{"compound": "AgF₂Li", "space_group": "R3̄m, no. 166", "system": "-2% uniaxial strain along [1-100]", "method": "RPBE", "average electron effective mass [m0]": 1.06}
{"compound": "AsGaPd₅", "space_group": "P4/mmm, no. 123", "method": "GGA-PBE", "mean density of states in a window of roughly ±0.2 eV centred on EF [states/eV per atom]": 0.123}
{"compound": "Cr₂N₅Ti₃", "space_group": "C2/m, no. 12", "system": "+0.8% biaxial strain in the (010) plane", "method": "GGA-PBEsol", "a [angstrom]": 9.314, "b lattice parameter [angstrom]": 4.153, "unit-cell parameter c [angstrom]": 6.586, "calculated density [g/cm³]": 5.820, "average distance from each atom to its closest neighbor [angstrom]": 2.061, "distance from titanium to the closest atom in its first coordination shell [angstrom]": 2.052}
{"compound": "PbSnTe₂", "space_group": "R3̄m, no. 166", "method": "PET-OMAD-S (machine-learned potential)", "volume per atom [A^3/atom]": 32.2}
{"compound": "AlNi", "space_group": "R3̄m, no. 166", "method": "GGA-PBE", "mean density of states in a window of roughly ±0.2 eV centred on EF [states/eV per atom]": 0.729, "direction-averaged ωp [eV]": 5.641, "Drude ħω_p (ab-plane component) [eV]": 5.660, "Drude ħω_p (c-axis component) [eV]": 5.603, "(ρλ)_avg over directions [10⁻¹⁶ Ω m²]": 8.098, "resistivity–mean free path product in the basal plane [10⁻¹⁶ Ω m²]": 7.764}
{"compound": "NbRuSb", "space_group": "F4̄3m, no. 216", "system": "on the lattice of NbCoSb", "method": "r²SCAN", "remark": "without LO-TO splitting", "ω_max(Γ) [1/cm]": 283}
{"compound": "Ge3SiO8", "space_group": "C2/m", "method": "PBE0@PBE", "computed E_gap [eV]": 4.92}
{"compound": "HfO₈SiZr₂", "space_group": "Pmmm, no. 47", "method": "r²SCAN", "average electron effective mass [m0]": 0.61}
{"compound": "FeInLi₂O₄", "space_group": "I4̄m2, no. 119", "method": "GGA-PBE", "remark": "doubtful: it includes the strain energy of another functional's geometry", "heat of formation [eV per atom]": -1.57}
{"compound": "Co₄InPb₄", "space_group": "Fmmm, no. 69", "method": "GGA-PBE", "a [angstrom]": 5.458, "b lattice parameter [angstrom]": 9.527, "unit-cell parameter c [angstrom]": 26.55}
{"compound": "SiC", "space_group": "R-3m", "method": "PET-OMat-S (machine-learned potential)", "volume per atom [A^3/atom]": 11.1, "measured": "SiC (R3m): volume 10.36 Å³/atom (diffraction)"}
{"compound": "Li₃Pb", "space_group": "Fm3̄m, no. 225", "system": "on the lattice of Li3Ga", "method": "GGA-PBE", "bulk modulus [GPa]": 46}
{"compound": "Sr2MgWO6", "space_group": "Fm-3m", "system": "at 2 GPa", "method": "GGA-PBE", "a [angstrom]": 7.955, "calculated density [g/cm³]": 6.325, "average distance from each atom to its closest neighbor [angstrom]": 2.118}
{"compound": "hexagonal CW", "system": "+2.4% shear strain between [1-100] and [11-20]", "method": "rev-vdW-DF2", "remark": "without LO-TO splitting", "ω_max(Γ) [1/cm]": 619}
{"compound": "O₂Sn", "space_group": "P3₁21, no. 152", "method": "HSE06@PBE", "computed E_gap [eV]": 3.25, "measured": "O2Sn (P42/mnm): band gap 3.5 eV (n-type electrode)"}
{"compound": "IrMoO₅", "space_group": "Amm2, no. 38", "system": "+1.6% biaxial strain in the (001) plane, other dimensions held", "method": "r²SCAN", "mean density of states in a window of roughly ±0.2 eV centred on EF [states/eV per atom]": 0.261}